DFT results

Calculations on Ta₂O₅ (space group C2/c) with r²SCAN, of the electrons alone, at long wavelengths yield a refractive index of 2.198 and a birefringence of 0.142. As measured, Ta2O5 (phase not stated) has a refractive index of 2.24 (single crystal, at 514.5 nm).

Calculations on NaLi4CuN2 (space group Immm) with r2SCAN meta-GGA yield a formation energy of -0.32 eV per atom.

Calculations on LaMgZn₂ (space group Fm3̄m) with r2SCAN meta-GGA yield a volume of 22.0 Å³ per atom.

With r2SCAN meta-GGA, we obtain for Cu₂TeS₃ (space group Cc) an electronic permittivity by r2SCAN of 12.02.

Calculations on Sr2PdGa3 (space group P-6m2) (wavelength: 633, thickness: 10) with DFT (PBEsol) yield a chroma C* of 11, a share of sunlight that a flat surface absorbs of 42 %, a transmittance of daylight through a film 10 nm thick of 32 %, a width of the hyperbolic range of photon energy of 0.00 eV, a contrast of the reflectance between polarisations at 633 nm of 21 points and a mean absorption of a small sphere in water from 400 to 700 nm of 25.3 μm² per μm³.

With r²SCAN+rVV10, we obtain for Li₃SbS₃ (space group R3m) a volume of 19.6 Å³ per atom.

With HSE06 hybrid DFT, we obtain for cubic BaF₂ (space group Fm3̄m) a calculated band gap of 8.76 eV. In the lab, it shows a band gap of 10.59 eV (fluorite, low temperature).

Calculations on BiNbO₄ (space group P2/c) with r2SCAN meta-GGA yield a calculated least direct gap of 2.55 eV. Experiment gives BiNbO4 (P-1) an optical gap of 3.36 eV (at an unstated temperature, by diffuse reflectance, on a polycrystal).

With r²SCAN+rVV10, we obtain for KNi₂Te₃ (space group R3̄m) a formation energy of -0.43 eV per atom.

Calculations on KHoTi₂O₆ (space group C2/m) with r2SCAN meta-GGA yield a volume of 11.4 Å³ per atom.

Calculations on HfTi₂Ru₃ (space group P4/mmm) with r2SCAN meta-GGA yield a net magnetic moment of 0.00 μB per atom.

Calculations on Li2GeWN4 (space group Pmn21) (temperature: 300) with r2SCAN meta-GGA yield a lattice thermal conductivity in its best direction at 300 K by the Boltzmann equation in r2SCAN of 40.14 W/(m K), a lattice thermal conductivity in r2SCAN at 300 K in the worst direction of 11.09 W/(m K), a ratio of the lattice thermal conductivity in r2SCAN at 300 K in the best direction to that in the worst of 3.6, a mean lattice thermal conductivity with one isotope of each element at 300 K by the Boltzmann equation in r2SCAN of 25.64 W/(m K), a mean width of the phonons, as a share of their frequency, in r2SCAN at 300 K of 0.8 % and a share of the lattice thermal conductivity that is tunnelling between modes at 300 K by the Boltzmann equation in r2SCAN of 1 %.

With r²SCAN+rVV10, we obtain for SnGeSe₂ (space group R3̄m) a density of 5.98 g/cm³, an energy above competing phases of 69 meV/atom, a cohesive energy of 3.52 eV/atom and a states at Fermi level of 0.01 per eV per atom.

With r2SCAN meta-GGA, we obtain for PtO₂ (space group C2/m) a net magnetic moment of 0.00 μB per atom.

Calculations on RuPdP₄ (space group P2₁) with r²SCAN+rVV10 yield a calculated band gap of 0.51 eV.

With an independent-particle absorption spectrum (r²SCAN, shifted to HSE06's gap), we obtain for kesterite Cu₂ZnGeSe₄ a photon energy at which absorption reaches 1 per μm of 1.12 eV, an electronic permittivity by independent particles of 9.52, a spread of the onset of absorption between polarisations of 0.08 eV, a birefringence at 1550 nm of 0.017, a refractive index at 1550 nm of 3.20 and a calculated height of the onset of absorption above the band gap of 0.07 eV.